Computed values

Within r²SCAN, of the electrons alone, lead fluoroiodide (PbIF) in Pnma, orthorhombic is found to have a birefringence of 0.097 and an index of refraction (n) of 2.346.

phosphorus triiodide (PI3) in R-3, rhombohedral was studied in hybrid DFT (HSE06), where its calculated energy gap equals 2.64 eV.

K2CaTiO4 in I-4, tetragonal was studied in hybrid DFT (HSE06), where its calculated smallest valence-to-conduction band separation at the same k-point equals 5.31 eV.

KTlSe in P4/nmm, tetragonal was studied in hybrid DFT (HSE06), where its calculated smallest valence-to-conduction band separation at the same k-point equals 2.28 eV, its volumetric mass density equals 5.14 g/cm^3 and its energy relative to competing phases equals 76 meV per atom.

Sc4BI5 in C2/m, monoclinic was studied in r²SCAN+rVV10, where its enthalpy of formation equals -1.17 eV atom⁻¹.

natrite (sodium carbonate) was studied in hybrid DFT (HSE06), where its cell volume per atom equals 11.6 Å³/atom. Experimentally, Na2CO3 (C2/m) has a volume of 11.52 Å³/atom (diffraction).

Within a learned potential, which relaxed it where DFT didn't, YRuIr2Si2 in Cmmm, orthorhombic is found to have a MLIP-optimized volume of 15.85 Å³/atom, a MLFF formation energy at the MLFF-optimized geometry of -0.854 eV atom⁻¹ and an energy above hull (E_hull) from relaxation with only a machine learning interatomic potential of 82 meV per atom.

Within DFT (r2SCAN), VW in P4/nmm is found to have an enthalpy of formation of -0.06 eV atom⁻¹.

Na2Zr(OH)6 in P-3, trigonal was studied in r²SCAN+rVV10 (remark: without LO-TO splitting), where its highest Γ-point phonon frequency equals 3665 cm-1.

CsPb2Ta3O10 in Amm2 was studied in DFT (r2SCAN), where its r2SCAN-calculated ε_inf equals 4.62.

LaRu2Si2 in I4/mmm, tetragonal was studied in DFT (r2SCAN), where its net magnetization equals 0.00 Bohr magnetons per atom.

Within DFT (r2SCAN), TaH2 in Pnma is found to have a volumetric mass density of 13.12 g/cm^3, an energy relative to competing phases of 32 meV per atom and a total density of states (TDOS) at EF of 0.24 per eV per atom.

YCo2Ge2 in I4/mmm, tetragonal was studied in DFT (r2SCAN), where its volumetric mass density equals 7.53 g/cm^3 and its total density of states (TDOS) at EF equals 0.47 per eV per atom.

BeBrCl in C2/m was studied in r²SCAN, of the electrons alone, at long wavelengths, where its birefringence equals 0.122 and its index of refraction (n) equals 1.671.

ErTa4C5 in R-3m, rhombohedral was studied in anisotropic Eliashberg theory in r²SCAN, where its superconducting transition temperature from anisotropic Eliashberg theory with the r2SCAN functional equals 10.0 K.

Within DFT (r2SCAN), CsAc2CuS4 in Cmcm is found to have an enthalpy of formation of -1.94 eV atom⁻¹.

hafnium disulfide (HfS2) in Fd-3m, cubic was studied in DFT (r2SCAN), where its net magnetization equals 0.00 Bohr magnetons per atom.

wurtzite GaSb in P63mc was studied in r²SCAN+rVV10, where its electron DOS mass equals 0.19 m₀, its m*e along the lightest axis equals 0.09 m₀, its heaviest principal electron mass equals 0.97 m₀, its energy of the next band above the CBM at the same k-point, relative to the CBM equals 0.08 eV, its valence-band DOS effective mass equals 0.64 m₀ and its mh* along the lightest direction equals 0.35 m₀. As measured, GaSb (cubic, F-43m) has a hole mass of 0.4 m_e. As measured, GaSb (zincblende, F-43m) has an electron mass of 0.042 m_e (300 K).

HgZnCl4 in I-4 was studied in hybrid DFT (HSE06), where its calculated smallest valence-to-conduction band separation at the same k-point equals 3.92 eV.

Li2PdAg in I4/mmm was studied in DFT-PBE, where its cell volume per atom equals 14.7 Å³/atom.

MgTlH3 in Pm-3m, cubic was studied in DFT (r2SCAN), where its cell volume per atom equals 13.0 Å³/atom.

Within DFT (r2SCAN), LaCuZnSb2 in P3m1, trigonal is found to have a volumetric mass density of 6.66 g/cm^3, an energy relative to competing phases of 82 meV per atom, a cohesive energy (E_coh) of 3.49 eV atom⁻¹ and a total density of states (TDOS) at EF of 0.03 per eV per atom.

AcAgBi2 in P4/nmm, tetragonal was studied in linear response in PBEsol, where its λep equals 0.48.

HfBeB in P63/mmc, hexagonal was studied in r²SCAN+rVV10, where its energy relative to competing phases equals 6 meV per atom and its total density of states (TDOS) at EF equals 0.31 per eV per atom.

Within r²SCAN+rVV10, TlPbOF in Pmc21, orthorhombic is found to have a net magnetization of 0.00 Bohr magnetons per atom.

KLiBe2F6 in I4, tetragonal (gap: HSE06, wavelength: 589, thickness: 500) was studied in r²SCAN+rVV10 with independent particles and HSE06's gap, where absorption reaches 1 per μm (remark: 0.37 eV above the gap), where its absorption onset (α = 1 μm⁻¹) equals 9.29 eV.

Within r²SCAN+rVV10, Cs2K8U5O20 in I4/mmm, tetragonal (remark: without LO-TO splitting) is found to have a highest Γ-point phonon frequency of 782 cm-1.

Within DFT-PBEsol, PbBiO2F in P2221 is found to have a cell volume per atom of 19.0 Å³/atom.

Within DFT (r2SCAN), neodymium disilicate (Nd2Si2O7) in P21/c, monoclinic is found to have a cell volume per atom of 12.4 Å³/atom. As measured, Nd2Si2O7 (P212121) has a volume of 13.84 Å³/atom (diffraction).

Within r²SCAN, of the electrons alone, at long wavelengths, Be7SiN6 in Cm, monoclinic is found to have an index of refraction (n) of 2.098 and a birefringence of 0.108.

Within DFT (r2SCAN), EuCo6Ni6B6 in R-3m, rhombohedral (remark: the magnetic order is undecided) is found to have a largest site-resolved magnetic moment of 6.65 μ_B, a magnetization of 0.18 T, an absolute spin polarisation at the Fermi level of 48 % and a magnetic energy difference ΔE = E_other − EFM (lowest-energy other order) of -3 meV per magnetic atom.

RbBa2SbS5 in I4/mcm, tetragonal was studied in an independent-particle absorption spectrum (r²SCAN, shifted to HSE06's gap), where its high-frequency dielectric constant ε∞ in the independent-particle approximation equals 5.04, its independent-particle birefringence Δn in the long-wavelength limit equals 0.048, its long-wavelength refractive index (IPA) equals 2.25, its polarization anisotropy of the absorption onset equals 0.01 eV and its calculated optical absorption edge minus bandgap equals 0.43 eV.